DFT results

## tetragonal AlGaP2 in P-4m2
DFT-r2SCAN results
average volume per atom: 20.4 Å3/atom

## orthorhombic Ni2GaSb in Pmn2_1
DFT-PBEsol results
average volume per atom: 14.8 Å3/atom

## monoclinic Fe2SbAsS2 in Pc
MACE-MPA-0 (machine-learned potential) results
average volume per atom: 15.5 Å3/atom

## trigonal SnGe in P3m1
DFT-PBEsol results
average volume per atom: 28.8 Å3/atom

## rhombohedral Ni3Cu3Al2 in R-3m
MACE-MPA-0 (machine-learned potential) results
average volume per atom: 11.9 Å3/atom

## MnP-type chromium(III) phosphide
DFT-PBEsol results
average volume per atom: 11.7 Å3/atom
experiment: volume 12.47 Å³/atom (diffraction)

## triclinic SiGeC2O8 in P1
DFT-PBEsol results
average volume per atom: 12.3 Å3/atom

## trigonal Sn2GeSeTe2 in P3m1
DFT-r2SCAN results
average volume per atom: 29.7 Å3/atom

## hexagonal In2Bi in P-6m2
DFT-PBE results
average volume per atom: 30.6 Å3/atom

## rhombohedral In2TeSe in R3m
PBE+D3(BJ) results
average volume per atom: 32.1 Å3/atom

## hexagonal La3Y in P6_3/mmc
PET-OMAD-S (machine-learned potential) results
remark: doubtful: it relaxed to a cell whose proportions differ from the given one's by over 8%
average volume per atom: 33.6 Å3/atom

## rhombohedral NbSTe in R3m
vdW-DF-C09 results
average volume per atom: 22.4 Å3/atom